{"compound": "pyrite-type silicon(IV) oxide", "space_group": "Pa-3, No. 205", "system": "at 6 GPa", "measured": "SiO2 (rutile (stishovite), P42/mnm) at ambient pressure: highest zone-centre phonon 967 cm⁻¹ (Raman scattering)", "method": "r2SCAN", "remark": "without LO-TO splitting", "ω_max(Γ) [cm⁻¹]": 848}
{"compound": "Al3B4N7", "space_group": "R3m, No. 160", "system": "at 10 GPa", "method": "r2SCAN", "remark": "without LO-TO splitting", "ω_max(Γ) [cm⁻¹]": 1275}
{"compound": "Mg3TiRh4", "space_group": "P4/mmm, No. 123", "method": "HSE06", "remark": "without LO-TO splitting", "ω_max(Γ) [cm⁻¹]": 348}
{"compound": "MgZnTe2", "space_group": "Pmn21, No. 31", "method": "PBEsol", "remark": "without LO-TO splitting", "ω_max(Γ) [cm⁻¹]": 266}
{"compound": "MoSiB4", "space_group": "Immm", "method": "PET-OMat-S (machine-learned potential)", "remark": "without LO-TO splitting", "ω_max(Γ) [cm⁻¹]": 945}
{"compound": "Ti2Co", "space_group": "I4/mmm, No. 139", "system": "at 2 GPa", "method": "r2SCAN", "remark": "without LO-TO splitting", "ω_max(Γ) [cm⁻¹]": 348}
{"compound": "Pd3FeCu2", "space_group": "P4/mmm, No. 123", "method": "PBEsol", "remark": "without LO-TO splitting", "ω_max(Γ) [cm⁻¹]": 226}
{"compound": "CaLaAgTe3", "space_group": "P21/m, No. 11", "method": "r2SCAN", "remark": "without LO-TO splitting", "ω_max(Γ) [cm⁻¹]": 187}
{"compound": "Zn4SSe2Te", "space_group": "Pmm2, No. 25", "method": "MACE-MPA-0 (machine-learned potential)", "remark": "without LO-TO splitting", "ω_max(Γ) [cm⁻¹]": 272}
{"compound": "TiIn", "space_group": "P4/mmm, No. 123", "method": "PET-OMAD-S (machine-learned potential)", "remark": "without LO-TO splitting", "ω_max(Γ) [cm⁻¹]": 229}
{"compound": "ScGaWO6", "space_group": "P-31c, No. 163", "method": "r2SCAN", "remark": "without LO-TO splitting", "ω_max(Γ) [cm⁻¹]": 820}
{"compound": "ZrS2", "space_group": "R-3m", "measured": "ZrS2 (1T trigonal (phase I), P-3m1): highest zone-centre phonon 332.7 cm⁻¹ (powder, Raman scattering)", "method": "r2SCAN+D3(BJ)", "remark": "without LO-TO splitting", "ω_max(Γ) [cm⁻¹]": 353}
{"compound": "Na2BaSnCl6", "space_group": "R3, No. 146", "system": "on the lattice of Na2SrSnCl6", "method": "PET-OMAD-S (machine-learned potential)", "remark": "without LO-TO splitting", "ω_max(Γ) [cm⁻¹]": 214}
{"compound": "SnSiO4", "space_group": "Cmmm", "system": "+1.5% shear strain between [001] and [010]", "method": "PBEsol", "remark": "without LO-TO splitting", "ω_max(Γ) [cm⁻¹]": 826}
{"compound": "CsRbHCl", "space_group": "R3m", "system": "+1.6% biaxial strain in the (0001) plane", "method": "r2SCAN", "remark": "without LO-TO splitting", "ω_max(Γ) [cm⁻¹]": 541}
{"compound": "NiRu", "space_group": "P4/mmm, No. 123", "system": "on the lattice of NiPt", "method": "PET-OMat-S (machine-learned potential)", "remark": "without LO-TO splitting", "ω_max(Γ) [cm⁻¹]": 183}